DFT results

| Crystal | Symmetry | System | measured | Functional | Remark | Result |
|---|---|---|---|---|---|---|
| CaCu₂Se₂ | No. 164 | - | - | DFT-r2SCAN | - | electron effective mass m* 0.15 m_0 |
| CRu₂YZn₂ | No. 123 | - | - | DFT-r2SCAN | - | calculated electronic band gap 0.00 eV |
| laitakarite (Bi4Se3) | R-3m | +3% biaxial strain in the (0001) plane | - | rVV10 | without LO-TO splitting | highest optical phonon frequency at Γ 143 1/cm |
| Cu₂La₂Zn | No. 71 | - | - | DFT-r2SCAN | - | formation enthalpy -0.22 eV per atom |
| NiPd₂ | No. 139 | [001] axis strained uniaxially by +2% | - | DFT-HSE06 | - | density of states within about 0.2 eV of the Fermi energy 0.296 states/eV per atom; spin polarisation of the electronic states near the Fermi level -32.80 %; highest spin magnetic moment among all atomic sites 1.366 μB; elastic strain energy 2.034 meV per atom; longitudinal stress in uniaxial tension (+) or compression (−) 2.569 GPa |
| HgMg₇O₈ | No. 65 | - | - | DFT-PBEsol | - | lowest zone-center optical phonon frequency (negative if imaginary) 89.99 1/cm; average high-frequency dielectric constant 3.997; average lattice thermal conductivity at room temperature 5.947 W/(m·K); lattice thermal conductivity (κxx + κyy + κzz)/3 at room temperature with one isotope per element 6.042 W/(m·K); directionally averaged long-wavelength refractive index 1.999 |
| ZnAl2S4 | P-42m | - | ZnAl2S4 (Fd-3m): volume = 17.88 Å³/atom (diffraction) | DFT-r2SCAN | - | atomic volume 20.6 Å^3/atom |
| CdHgS₂ | No. 156 | fixed HgZnS₂ cell | - | DFT-r2SCAN | - | calculated direct gap Eg,dir 0.635 eV |
| N₆TiY₃Zr₂ | No. 12 | - | - | vdW-DF3-opt1 | - | formation enthalpy -2.00 eV per atom |
| V5Ga | Cmmm | - | - | SOGGA | - | atomic volume 13.1 Å^3/atom |
| Pt₂S₈Se₂Sn₃ | No. 156 | [112̄0] axis strained uniaxially by -1% | - | rVV10 | - | atomic volume 22.3 Å^3/atom |
| Se₄VZr | No. 12 | - | - | DFT-HSE06 | - | magnetic moment per atom 0.19 Bohr magnetons per atom |
| LiMgPtSb | F-43m | - | - | DFT-PBEsol | - | atomic volume 16.8 Å^3/atom |
| AlPtRhTi | No. 119 | - | - | DFT (LDA) | - | calculated electronic band gap 0.00 eV |
| Al₂HfSi | No. 119 | - | - | DFT-PBEsol | - | formation enthalpy -0.42 eV per atom |
| Br₂HK | No. 140 | - | - | DFT-PBEsol | - | atomic volume 27.1 Å^3/atom |
| Al₂In₃P₅ | No. 119 | biaxially strained by +2% in the (001) plane | - | DFT-PBEsol | doubtful | εs 12.8 |
| Te | No. 152 | [0001] axis strained uniaxially by +0.5% | - | DFT-r2SCAN | - | lowest zone-center optical phonon frequency (negative if imaginary) 81.29 1/cm |
| Ag₂BaF₈Ti | No. 10 | 8 GPa | - | DFT-r2SCAN | - | lowest zone-center optical phonon frequency (negative if imaginary) 38.45 1/cm; average high-frequency dielectric constant 3.027; directionally averaged long-wavelength refractive index 1.740 |
| C₆Nb₃Ta₂W | No. 156 | - | - | optB88-vdW | - | density of states within about 0.4 eV of the Fermi energy 0.382 states/eV per atom |
| CaHfO₇Si₂ | No. 5 | - | - | DFT-r2SCAN | - | εs 11.2 |
| AgAuCa₂Te₆Y₂ | No. 38 | - | - | DFT-r2SCAN | without LO-TO splitting | highest optical phonon frequency at Γ 179 1/cm |
| CHf₃N₂ | No. 164 | - | - | rSCAN | doubtful: it includes the strain energy of another functional's geometry | formation enthalpy -1.79 eV per atom |
| BaCu₄O₄Sr | No. 119 | - | - | PET-OMAD-S (machine-learned potential) | - | atomic volume 15.3 Å^3/atom |